Calculated properties

Calculations on Pb<sub>2</sub>NbTiO<sub>6</sub> (space group P4/mmm, no. 123) with LDA yield a lattice constant a of 3.955 Å, a lattice constant c of 7.902 Å, a density of 8.749 g/cm³, a mean distance to the nearest neighbour of 2.113 Å, a shortest distance from Ti to its first shell of neighbours of 1.954 Å and a longest distance from Ti to its first shell of neighbours of 1.977 Å.
With rev-vdW-DF2, we obtain for hexagonal GST124 (space group R-3m, no. 166) an energy relative to the R3m structure of 105.6 meV/atom.
Calculations on FeNiN (space group P4/mmm, no. 123) (+1% biaxial strain in the (001) plane) with PET-OMat-S (machine-learned potential) yield a volume of 9.8 Å³ per atom.
Calculations on rock-salt scandium monosulfide (space group Fm-3m, no. 225) with GGA-PBE yield a density of states within about 0.2 eV of the Fermi level of 0.542 states/eV per atom, a mean Fermi velocity of 7.145 10⁵ m/s, a shear modulus (Hill average) of 54.67 GPa, a Young's modulus (Hill average) of 138.8 GPa, an elastic constant C11 of 240.1 GPa and an elastic constant C12 of 30.42 GPa.
With LDA, we obtain for gallium phosphide (GaP) (space group R-3m, no. 166) (-0.8% biaxial strain in the (10-10) plane) a volume of 19.9 Å³ per atom. Experimentally, unstrained GaP (F-43m) has a volume of 20.24 Å³/atom (diffraction).
Calculations on LaTa<sub>3</sub>O<sub>9</sub> (space group C2/m, no. 12) with HSE06@PBE yield a theoretical band gap of 4.17 eV. Measurements on LaTa3O9 (perovskite) find a band gap of 3.87 eV.
With GGA-PBEsol, we obtain for BiPb<sub>2</sub>TaO<sub>6</sub> (space group Pmm2, no. 25) a density of 8.952 g/cm³, a mean distance to the nearest neighbour of 2.080 Å, a lattice constant a of 3.903 Å, a lattice constant b of 7.929 Å, a lattice constant c of 5.396 Å and a mean distance from the Bi site to its 6 nearest neighbours of 2.421 Å.
With GGA-PBEsol, we obtain for Hg<sub>2</sub>SSe (space group R-3m, no. 166) a density of states within about 0.2 eV of the Fermi level of 0.511 states/eV per atom and a mean Fermi velocity of 5.136 10⁵ m/s.
Calculations on Pt<sub>3</sub>Ta<sub>2</sub>Se<sub>8</sub> (space group Pbam, no. 55) (-2% biaxial strain in the (001) plane) with GGA-PBEsol yield a theoretical smallest direct gap of 0.618 eV.
With GGA-PBE, we obtain for Pt<sub>6</sub>Ge<sub>2</sub>Si (space group P-62m, no. 189) (+2% uniaxial strain along [1-100]) a volume of 15.6 Å³ per atom.
With PET-OMAD-S (machine-learned potential), we obtain for TiMo<sub>3</sub>CN<sub>3</sub> (space group P3m1, no. 156) a lowest optical phonon at the zone centre (negative if imaginary) of 119.6 cm⁻¹.
Calculations on half-Heusler HfPtGe (space group F-43m) with LDA+SOC yield a theoretical smallest direct gap of 0.759 eV.
With PET-MAD-S 1.6 (machine-learned potential), we obtain for LiCu<sub>3</sub>Sn<sub>2</sub> (space group P-3m1, no. 164) a bulk modulus of 71 GPa.
With GGA-PBEsol, we obtain for GaAl (space group R-3m, no. 166) (-2% biaxial strain in the (0001) plane) (remark: doubtful: the k-mesh, or the interpolation on it, may be too coarse) an energy relative to the unstrained cell of -0.768 meV/atom and a mean in-plane stress, positive in tension of 0.806 GPa.
With SCAN, we obtain for BC8 tin (remark: doubtful) a density of states within about 0.2 eV of the Fermi level of 0.324 states/eV per atom.
Calculations on TaW<sub>2</sub>Mo<sub>2</sub>C<sub>5</sub> (space group P3m1, no. 156) (P3m1 order with 20% unlike pairs) with revPBE yield a density of states within about 0.4 eV of the Fermi level of 0.295 states/eV per atom.
With GGA-PBEsol, we obtain for an isolated sheet of VPd<sub>5</sub>Br<sub>2</sub> a theoretical band gap of 0.00 eV.
Calculations on Y<sub>2</sub>Sc<sub>2</sub>AlN<sub>5</sub> (space group R3m, no. 160) with GGA-PBEsol (remark: doubtful: the gap is so narrow that the bands may be crossed or inverted) yield a theoretical band gap of 0.06 eV.
With GGA-PBEsol, we obtain for cobalt tantalate (CoTa<sub>2</sub>O<sub>6</sub>) (space group C2/m, no. 12) (-1.6% biaxial strain in the (001) plane) a volume of 11.8 Å³ per atom. As measured, unstrained CoTa2O6 (P42/mnm) has a volume of 11.43 Å³/atom (diffraction).
With PET-MAD-S 1.6 (machine-learned potential), we obtain for Hf<sub>2</sub>TaNbC<sub>4</sub> (space group Imma, no. 74) (Imma order with 62% unlike pairs) a bulk modulus of 248 GPa.
With SevenNet-0 (machine-learned potential), we obtain for In2GaP3 (space group Cc) a bulk modulus of 62 GPa.
Calculations on Ba<sub>3</sub>SnTi<sub>2</sub>O<sub>9</sub> (space group P4/mmm, no. 123) (at 8 GPa) with GGA-PBE yield a volume of 13.0 Å³ per atom.
Calculations on Ta2NbW2C5 (space group C2/m) (+0.75% uniaxial strain along [001]) with r²SCAN yield a density of states within about 0.2 eV of the Fermi level of 0.392 states/eV per atom, an energy relative to the unstrained cell of 0.781 meV/atom and a uniaxial stress, positive in tension of 3.164 GPa.
Calculations on ZnCdIn<sub>4</sub>Se<sub>8</sub> (space group C2, no. 5) with PET-OMat-S+D3(BJ) (machine-learned potential) yield a bulk modulus of 33 GPa.
With GGA-PBEsol, we obtain for PbGeCSi (space group Pm, no. 6) (+1% biaxial strain in the (001) plane) an energy relative to the unstrained cell of 1.329 meV/atom and a mean in-plane stress, positive in tension of 1.004 GPa.
Calculations on NaEuZn<sub>2</sub> (space group P4/mmm, no. 123) (at 1 GPa) with GGA-PBE yield a change in volume of -4.173 %.
With rSCAN, we obtain for an isolated sheet of TiSnS<sub>2</sub>Se<sub>2</sub> (remark: doubtful) a work function of 5.85 eV.
Calculations on TiPtPd<sub>2</sub>Si<sub>4</sub> (space group Pm, no. 6) (-2% uniaxial strain along [010]) with GGA-PBEsol yield a volume of 14.8 Å³ per atom.
With GGA-PBE, we obtain for SiSn (space group Pm-3m, no. 221) a volume of 21.2 Å³ per atom.
Calculations on YPdScO<sub>4</sub> (space group I4mm, no. 107) with GGA-PBE yield a formation energy of -2.47 eV per atom.
Calculations on TiVO<sub>4</sub> (space group P-42<sub>1</sub>m, no. 113) (-1% uniaxial strain along [110]) with GGA-PBEsol yield a density of states within about 0.4 eV of the Fermi level of 0.391 states/eV per atom, a spin polarisation near the Fermi level of 81.38 %, a largest spin moment on one atom of 0.744 μB, an energy relative to the unstrained cell of 1.270 meV/atom and a uniaxial stress, positive in tension of -4.212 GPa.
With LAK, we obtain for an isolated sheet of WSeTe a theoretical band gap of 1.40 eV.